Simulation summary

With PET-OMat-S (machine-learned potential), we obtain for Na2MgSn (P63/mmc) (-3% biaxial strain in the (0001) plane) (remark: without LO-TO splitting) a highest zone-center phonon frequency of 258 cm⁻¹.
With PET-MAD-S 1.6 (machine-learned potential), we obtain for tetragonal PbSiSn₂ (P4̄m2) (remark: without LO-TO splitting) a highest zone-center phonon frequency of 307 cm⁻¹.
With DFT-PBEsol, we obtain for GaAl2As3 (P3m1) (+2.4% biaxial strain in the (0001) plane, other dimensions held) (remark: without LO-TO splitting) a highest zone-center phonon frequency of 355 cm⁻¹.
With DFT-PBEsol, we obtain for GaAlSb2 (P3m1) (remark: without LO-TO splitting) a highest zone-center phonon frequency of 316 cm⁻¹.
With DFT-PBEsol, we obtain for Rb2PdC2 (P-3m1) (remark: without LO-TO splitting) a highest zone-center phonon frequency of 1841 cm⁻¹. As measured, it has a highest zone-centre phonon of 1842 cm⁻¹ (powder, Raman).
Calculations on rock-salt ScSb (Fm-3m) with DFT (LDA) (remark: without LO-TO splitting) yield a highest zone-center phonon frequency of 228 cm⁻¹.
With DFT-PBE, we obtain for anti-NiAs-type NNb (remark: without LO-TO splitting) a highest zone-center phonon frequency of 639 cm⁻¹.
With PBE+D3(BJ), we obtain for orthorhombic ordered WS₀.₅Se₁.₅ (Pmn2₁) (remark: without LO-TO splitting) a highest zone-center phonon frequency of 392 cm⁻¹.
With MACE-MPA-0 (machine-learned potential), we obtain for rhombohedral Al₂NbO₆Sr (R32) (remark: without LO-TO splitting) a highest zone-center phonon frequency of 789 cm⁻¹.
With revPBE, we obtain for ceria (CeO2) (Fm-3m) (remark: without LO-TO splitting) a highest zone-center phonon frequency of 410 cm⁻¹. Experimentally, it has a highest zone-centre phonon of 462 cm⁻¹ (cubic fluorite, powder, Raman spectroscopy).
With GFN1-xTB (tight binding), we obtain for rock-salt AsIn (Fm3̄m) (remark: without LO-TO splitting) a highest zone-center phonon frequency of 208 cm⁻¹. In the lab, AsIn (zinc blende, F-43m) shows a highest zone-centre phonon of 218.7 cm⁻¹ (300 K, micro-Raman backscattering).
With GFN1-xTB (tight binding), we obtain for hexagonal MoSSe (P6̄m2) (under biaxial strain of -2% in the (0001) plane) (remark: doubtful: it relaxed to a cell whose proportions differ from the given one's by over 8%; without LO-TO splitting) a highest zone-center phonon frequency of 401 cm⁻¹. As measured, MoSSe (Janus 2H-type monolayer, P3m1) has a highest zone-centre phonon of 444 cm⁻¹ (monolayer, 10 K, Raman).
With DFT-PBEsol, we obtain for KLiTa2O6 (R3) (-0.75% biaxial strain in the (0001) plane) (remark: without LO-TO splitting) a highest zone-center phonon frequency of 939 cm⁻¹.
Calculations on orthorhombic HfSi₈Ti₂V (C222) with PET-MAD-S 1.6 (machine-learned potential) (remark: without LO-TO splitting) yield a highest zone-center phonon frequency of 422 cm⁻¹.
Calculations on rammelsbergite (NiAs2) (Pnnm) (+3.6% uniaxial strain along [010]) with DFT-r2SCAN (remark: without LO-TO splitting) yield a highest zone-center phonon frequency of 267 cm⁻¹.
Calculations on tetragonal NbPS₄ (I4̄) with DFT-PBEsol (remark: without LO-TO splitting) yield a highest zone-center phonon frequency of 435 cm⁻¹.
Calculations on alpha-O₃W (P4/nmm) with DFT-PBEsol (remark: without LO-TO splitting) yield a highest zone-center phonon frequency of 1044 cm⁻¹.
With rev-vdW-DF2, we obtain for B3N2As (Cm) (remark: without LO-TO splitting) a highest zone-center phonon frequency of 1166 cm⁻¹.
With PET-OMat-S (machine-learned potential), we obtain for tetragonal BaCrSb₂ (I4/mmm) (remark: without LO-TO splitting) a highest zone-center phonon frequency of 200 cm⁻¹.
With DFT-PBE, we obtain for orthorhombic ordered InSb₀.₈As₀.₂ (Imm2) (remark: without LO-TO splitting) a highest zone-center phonon frequency of 194 cm⁻¹.
With PET-OMat-S (machine-learned potential), we obtain for orthorhombic AlGaInN₃ (Imm2) (remark: without LO-TO splitting) a highest zone-center phonon frequency of 668 cm⁻¹.
Calculations on tetragonal NbO₈Rb₃ (I4̄2m) (in the unit cell of K₃NbO₈) with DFT-PBE (remark: without LO-TO splitting) yield a highest zone-center phonon frequency of 893 cm⁻¹. Experimentally, unstrained NbO8Rb3 (I-42m) has a highest zone-centre phonon of 838 cm⁻¹ (powder, Raman).
Calculations on zinc-blende SeZn (under biaxial strain of +2.4% in the (001) plane) with DFT-PBEsol (remark: without LO-TO splitting) yield a highest zone-center phonon frequency of 203 cm⁻¹. Measurements on unstrained SeZn (zinc blende, F-43m) find a highest zone-centre phonon of 205 cm⁻¹ (powder, 300 K, Raman scattering).
Calculations on orthorhombic MnMoO₄ (Cmmm) with PET-OMat-S (machine-learned potential) (remark: doubtful: it relaxed to a cell whose proportions differ from the given one's by over 8%; without LO-TO splitting) yield a highest zone-center phonon frequency of 729 cm⁻¹. Measurements on MnMoO4 (C2/m) find a highest zone-centre phonon of 944 cm⁻¹ (powder, Raman spectroscopy).
Calculations on MgBi (P-6m2) (+2% biaxial strain in the (0001) plane) with DFT-r2SCAN (remark: doubtful: it relaxed to a cell whose proportions differ from the given one's by over 8%; without LO-TO splitting) yield a highest zone-center phonon frequency of 189 cm⁻¹.
Calculations on Ga2PAs (P3m1) (+2.4% biaxial strain in the (0001) plane) with DFT-PBEsol (remark: without LO-TO splitting) yield a highest zone-center phonon frequency of 342 cm⁻¹.
With DFT-PBE, we obtain for RbTlF4 (P4/mbm) (remark: without LO-TO splitting) a highest zone-center phonon frequency of 482 cm⁻¹.
With DFT-r2SCAN, we obtain for rhombohedral AgCoO₂ (R3̄m) (ε = +1.5% along [0001], all other strain components zero) (remark: without LO-TO splitting) a highest zone-center phonon frequency of 644 cm⁻¹.
With MACE-MPA-0 (machine-learned potential), we obtain for hexagonal Ag₃Ga₂Zn₃ (P6̄m2) (remark: without LO-TO splitting) a highest zone-center phonon frequency of 162 cm⁻¹.
With DFT-PBEsol, we obtain for AgCl₆Cs₂Sb double perovskite (Fm3̄m) (under biaxial strain of +2% in the (110) plane) (remark: without LO-TO splitting) a highest zone-center phonon frequency of 262 cm⁻¹. Experiment gives unstrained AgCl6Cs2Sb (Fm-3m) a highest zone-centre phonon of 288 cm⁻¹ (powder, Raman).
Calculations on InGa4As5 (Imm2) with GFN1-xTB (tight binding) (remark: without LO-TO splitting) yield a highest zone-center phonon frequency of 243 cm⁻¹.
Calculations on rhombohedral GaInNSb (R3m) with PW91 (remark: without LO-TO splitting) yield a highest zone-center phonon frequency of 511 cm⁻¹.